Simulation summary

Q: What does r²SCAN give for the (010) surface of NiSb2 [Pnnm] (15.9 Å film)?
A: The E$_{vac}$ − E$_F$ is 4.58 eV.

Task: estimate the WC result for HfCoNiSi$_2$ (010) [#12] (7.4 Å thick film).
Answer: E$_{vac}$ − E$_F$ 4.47 eV

Q: What does GGA-PBE give for WMn$_2$Sn (110) [#225] (6.5 Å thick film) (remark: doubtful)?
A: The E$_{vac}$ − E$_F$ is 4.50 eV.

Task: estimate the GGA-PBEsol result for sulphur (001) [#221] (5.1 Å thick film).
Answer: E$_{vac}$ − E$_F$ 5.52 eV
Measurements on S (Fddd) find a work function of 5.4 eV.

Q: What does DFT-LDA give for the (11-20) surface of PbGe2C [P-6m2] (7.9 Å film)?
A: The E$_{vac}$ − E$_F$ is 4.21 eV.

Task: estimate the DFT-LDA result for FeCoNi (100) [#107] (4.9 Å thick film).
Answer: E$_{vac}$ − E$_F$ 4.32 eV

Q: What does DFT-LDA give for the (010) surface of MoGeSi [Fdd2] (6.6 Å film)?
A: The E$_{vac}$ − E$_F$ is 4.55 eV.

Q: What does PBE+D3(BJ) give for 2H-elemental silver (0001) (7.0 Å thick film) (remark: doubtful: the k-mesh, or the interpolation on it, may be too coarse)?
A: The E$_{vac}$ − E$_F$ is 4.62 eV.
As measured, Ag (Fm-3m) has a work function of 4.7 eV (photoelectric).

Q: What does GGA-PBE give for Ti$_2$NbN$_3$ (010) [#71] (4.3 Å thick film)?
A: The E$_{vac}$ − E$_F$ is 2.80 eV.

Task: estimate the r2SCAN+SOC result for a (100) film of IrO2 (about 9 Å thick, with S for the outermost O).
Answer: E$_{vac}$ − E$_F$ 5.56 eV

Q: What does GGA-PBE give for the (110) surface of Ta2NbRu3 [P4/mmm] (4.3 Å film)?
A: The E$_{vac}$ − E$_F$ is 3.99 eV.

Task: estimate the r2SCAN+rVV10 result for a (110) film of AuGaAl (about 11 Å thick, with In for the outermost Al).
Answer: E$_{vac}$ − E$_F$ 4.42 eV

Task: estimate the rev-vdW-DF2 result for a nanosheet of CoNiBr$_4$ [#12] (layer number N = 1).
Answer: E$_{vac}$ − E$_F$ 6.02 eV

Q: What does r²SCAN give for TiCu$_2$Al (110) [#99] (4.1 Å thick film)?
A: The E$_{vac}$ − E$_F$ is 4.35 eV.

Q: What does r²SCAN give for a nanosheet of hexagonal graphite (carbon) (thickness of 2 layers)?
A: The E$_{vac}$ − E$_F$ is 4.35 eV.
In experiments on C (graphene, P63/mmc), the work function is 4.6 eV (monolayer).

Task: estimate the GGA-PBEsol result for ZrSnO$_4$ (001) [#141] (6.9 Å thick film).
Answer: E$_{vac}$ − E$_F$ 6.73 eV

Q: What does r²SCAN give for the (001) surface of Ir2Al9 [P21/c] (13.1 Å film)?
A: The E$_{vac}$ − E$_F$ is 4.44 eV.

Task: estimate the DFT-LDA result for a sheet of PtSTe [P63mc] (1 layer) (remark: doubtful).
Answer: E$_{vac}$ − E$_F$ 4.35 eV

Task: estimate the GGA-PBEsol result for ZrNiGe$_2$ (100) [#31] (7.8 Å thick film).
Answer: E$_{vac}$ − E$_F$ 4.10 eV

Task: estimate the GGA-PBEsol result for tetragonal lanthanum dicarbide (110) [#139] (11.0 Å thick film).
Answer: E$_{vac}$ − E$_F$ 2.53 eV

Q: What does GGA-PBEsol give for TiVSi$_4$ (010) [#38] (5.2 Å thick film)?
A: The E$_{vac}$ − E$_F$ is 4.58 eV.

Task: estimate the r2SCAN+rVV10 result for NiAs-type chromium antimonide (10$\bar{1}$0) (13.7 Å thick film).
Answer: E$_{vac}$ − E$_F$ 5.03 eV

Q: What does GGA-PBE give for the (001) surface of RuCu2 [I4/mmm] (5.8 Å film)?
A: The E$_{vac}$ − E$_F$ is 4.65 eV.

Task: estimate the GGA-PBE result for cobalt monoboride (001) [#62] (7.8 Å thick film).
Answer: E$_{vac}$ − E$_F$ 5.09 eV

Task: estimate the GGA-PBE result for a nanosheet of VTaTe$_4$ [#10] (thickness of 2 layers).
Answer: E$_{vac}$ − E$_F$ 4.41 eV

Task: estimate the DFT-LDA result for L12 Fe$_3$Ni (111) (6.0 Å thick film).
Answer: E$_{vac}$ − E$_F$ 4.83 eV

Q: What does DFT-LDA give for an As-for-Te substitution (As$_{Te}$) (next to 3 Ge and 3 Sb) in a sheet of GeYSbTe$_4$ (1-in-16 replacement) (remark: doubtful)?
A: The E$_{vac}$ − E$_F$ is 6.13 eV.

Task: estimate the r²SCAN result for Ti$_3$Ta$_2$NbC$_6$ (100) [#12] (9.3 Å thick film).
Answer: E$_{vac}$ − E$_F$ 3.98 eV

Q: What does GGA-PBEsol give for Ca$_6$AuMg (100) [#12] (5.9 Å thick film)?
A: The E$_{vac}$ − E$_F$ is 1.66 eV.

Task: estimate the GGA-PBEsol result for the (110) surface of NbP [I41md] (4.7 Å film).
Answer: E$_{vac}$ − E$_F$ 4.70 eV

Q: What does rev-vdW-DF2 give for ordered Sc$_{0.5}$In$_{0.5}$N (110) [#123] (9.1 Å thick film)?
A: The E$_{vac}$ − E$_F$ is 4.07 eV.

Task: estimate the GGA-PBEsol result for ZrCuSiAs (100) [#129] (3.6 Å thick film).
Answer: E$_{vac}$ − E$_F$ 4.76 eV